Simulation summary

r²SCAN predicts that tetragonal SrGa2Te4 [I422, No. 97] has a V/N of 33.6 A^3/atom. Experiment gives SrGa2Te4 (Cccm) a volume of 32.54 Å³/atom (diffraction).